Computed values

With HSE06, we obtain for AgGaO₂ (I4̄2d) a mean atomic volume of 13.7 Å³/atom. Measurements on AgGaO2 (Pna21) find a volume of 13.59 Å³/atom (293 K, diffraction).

Calculations on Cs₃Cu₂Br₅ (Cmcm) with r2SCAN+rVV10 yield a mean atomic volume of 35.4 Å³/atom. As measured, Cs3Cu2Br5 (Pnma) has a volume of 35.68 Å³/atom (diffraction).

With r2SCAN, we obtain for Sr4ZnBeIr2O12 (P-1) a mean atomic volume of 11.8 Å³/atom.

Calculations on Ta5As4 (I4/m) with r2SCAN yield a mean atomic volume of 18.5 Å³/atom. Experiment gives it a volume of 18.29 Å³/atom (diffraction).

With PBE, we obtain for ZnHf(BO3)2 (R-3) a mean atomic volume of 10.2 Å³/atom.

With r2SCAN, we obtain for TiNb₄ (I4/m) a mean atomic volume of 17.8 Å³/atom.

With r2SCAN+D4, we obtain for GeAsH₃Br₄ (P1) a mean atomic volume of 25.1 Å³/atom.

With r2SCAN, we obtain for Sr2LaNbO6 (Pc) a mean atomic volume of 15.0 Å³/atom.

With r2SCAN, we obtain for CaCu5-type LaNi₅ (P6/mmm) a mean atomic volume of 14.0 Å³/atom. Experiment gives it a volume of 14.46 Å³/atom (diffraction).

With PBE, we obtain for Cs2TiTe3 (C2/m) a mean atomic volume of 48.8 Å³/atom.

Calculations on CsCuF₄ (I4/mcm) with r2SCAN yield a mean atomic volume of 19.6 Å³/atom.

Calculations on CoAlSi (P4/nmm) with r2SCAN yield a mean atomic volume of 13.2 Å³/atom.

Calculations on TeO3 (Imma) with r2SCAN yield a mean atomic volume of 12.2 Å³/atom. As measured, TeO3 (R-3c) has a volume of 11.27 Å³/atom (diffraction).

Calculations on double perovskite Cs₂CuInBr₆ with r2SCAN+rVV10 yield a mean atomic volume of 30.7 Å³/atom.

Calculations on Y₂CrO₄ (Immm) with r2SCAN+U yield a mean atomic volume of 14.4 Å³/atom.

With r2SCAN, we obtain for Y2CoCH2 (Immm) a mean atomic volume of 13.4 Å³/atom.